Calculated properties

We ran PBEsol on Sc2HfN3 in P-3m1 and found that its V/N is 11 Å^3/atom.
We ran B3LYP on BaZnO₂ in Cmcm, #63 (at 8 gigapascals) and found that its V/N is 15 Å^3/atom. Measurements on BaZnO2 (P3121) at ambient pressure find a volume of 16.84 Å³/atom (diffraction).
We ran vdW-DF-cx on NbNi2Zn in P4/mmm and found that its V/N is 13 Å^3/atom.
We ran r²SCAN on ordered Ta₀.₅Nb₀.₅CuSi₂ in P4mm, #99 and found that its V/N is 14 Å^3/atom.
When BeHg4Se5 in I-4 (-1% biaxial strain in the (001) plane) is calculated with PBEsol, the V/N is 26 Å^3/atom.
When SnGe3C2 in Cm (at 2 GPa) is calculated with PBEsol, the V/N is 16 Å^3/atom.
When 2H-YCuO2 in P63/mmc (+0.5% biaxial strain in the (0001) plane) is calculated with MACE-MPA-0 (machine-learned potential), the V/N is 16 Å^3/atom.
When NiSn in P6₃/mmc, #194 is calculated with rSCAN, the V/N is 17 Å^3/atom. In experiments on it, the volume is 18.18 Å³/atom (diffraction).
We ran PBEsol on GaVO₄ in F4̄3m, #216 and found that its V/N is 22 Å^3/atom.
We ran PBEsol on Na₃Ba₂CaP₂Sb in Amm2, #38 and found that its V/N is 28 Å^3/atom.
We ran r2SCAN+rVV10 on Pb₄Bi₂O in I4/mmm, #139 and found that its V/N is 29 Å^3/atom.
When cubic Laves phase NbCr₂ ((001) plane strained biaxially by +0.5%) is calculated with MACE-MPA-0 (machine-learned potential), the V/N is 14 Å^3/atom. In experiments on unstrained NbCr2 (Fd-3m), the volume is 14.13 Å³/atom (diffraction).